DFT results

[DFT (r2SCAN)] CdNa2STe in Cm: a = 7.955 Å, cell length b = 4.594 Å, c lattice constant = 7.214 Å, crystallographic density Dx = 4.006 g cm⁻³, mean distance to the closest neighbouring atom = 2.739 Å, average distance between Te and its 7 nearest neighbours = 3.138 Å
[DFT (r2SCAN)] ordered In0.25Al0.75P0.5As0.5 in R3m, under 2 GPa: a = 3.986 Å, c lattice constant = 39.06 Å, crystallographic density Dx = 3.776 g cm⁻³, mean distance to the closest neighbouring atom = 2.396 Å, shortest In nearest-neighbour distance = 2.488 Å, longest In–neighbour distance in the first coordination sphere = 2.609 Å
[DFT (r2SCAN)] indium(II) sulfide (InS) in Pnnm: a = 4.707 Å, cell length b = 10.66 Å, c lattice constant = 3.963 Å, crystallographic density Dx = 4.907 g cm⁻³, mean distance to the closest neighbouring atom = 2.525 Å; vs lab value: a = 4.451, b = 10.65, c = 3.946 Å (orthorhombic, single crystal, 275 K, single-crystal X-ray diffraction, on the paper's own axes), density 5.2 g/cm³ (orthorhombic, 298 K)
[DFT (r2SCAN)] Ta2NbCN2 in Pm: a = 5.204 Å, cell length b = 2.926 Å, c lattice constant = 5.280 Å, crystallographic density Dx = 11.73 g cm⁻³, mean distance to the closest neighbouring atom = 2.089 Å, β angle of the conventional unit cell = 119.4 °
[DFT (PBEsol)] RhRuHf2 in P4/mmm: a = 3.228 Å, c lattice constant = 6.406 Å, crystallographic density Dx = 13.95 g cm⁻³, mean distance to the closest neighbouring atom = 2.786 Å
[DFT (r2SCAN)] Al2NP in Pmn2_1, (001) biaxial strain, ε = +1.5%: a = 3.476 Å, cell length b = 6.263 Å, c lattice constant = 5.487 Å, crystallographic density Dx = 2.751 g cm⁻³, mean distance to the closest neighbouring atom = 2.030 Å, shortest Al nearest-neighbour distance = 1.929 Å
[DFT (r2SCAN)] CrB-type ScSi in Cmcm, -2% uniaxial strain along [010]: a = 4.012 Å, cell length b = 9.696 Å, c lattice constant = 3.666 Å, crystallographic density Dx = 3.402 g cm⁻³, mean distance to the closest neighbouring atom = 2.568 Å, shortest Sc nearest-neighbour distance = 2.721 Å; vs lab value: ScSi (Cmcm): a = 3.988, b = 9.882, c = 3.659 Å (powder, experimental cell quoted from ICSD 42946, on the paper's own axes); unstrained ScSi (CrB type, Cmcm): density 3.36 g/cm³
[DFT (r2SCAN)] PdCs2H4 in P4_2/mnm, +1.2% [001] uniaxial strain: a = 6.182 Å, c lattice constant = 9.030 Å, crystallographic density Dx = 3.621 g cm⁻³, mean distance to the closest neighbouring atom = 2.078 Å, shortest H nearest-neighbour distance = 1.648 Å, longest H–neighbour distance in the first coordination sphere = 1.650 Å
[DFT (r2SCAN)] iridium monoboride (IrB) in P6_3/mmc: a = 3.483 Å, c lattice constant = 3.994 Å, crystallographic density Dx = 16.07 g cm⁻³, mean distance to the closest neighbouring atom = 2.121 Å
[DFT (r2SCAN)] Nb3Ta2Ti in P4/mmm, +1.5% [110] uniaxial strain: a = 3.313 Å, c lattice constant = 9.794 Å, crystallographic density Dx = 10.64 g cm⁻³, mean distance to the closest neighbouring atom = 2.823 Å, shortest Nb nearest-neighbour distance = 2.814 Å, longest Nb–neighbour distance in the first coordination sphere = 2.892 Å
[DFT (r2SCAN)] CdPt3 in R-3m: a = 5.667 Å, c lattice constant = 6.924 Å, crystallographic density Dx = 18.05 g cm⁻³, mean distance to the closest neighbouring atom = 2.829 Å, average distance between Cd and its 12 nearest neighbours = 2.831 Å
[DFT (r2SCAN)] ordered InP0.2Sb0.8 in R3m: a = 4.547 Å, c lattice constant = 55.72 Å, crystallographic density Dx = 5.453 g cm⁻³, mean distance to the closest neighbouring atom = 2.750 Å, shortest In nearest-neighbour distance = 2.565 Å, longest In–neighbour distance in the first coordination sphere = 2.846 Å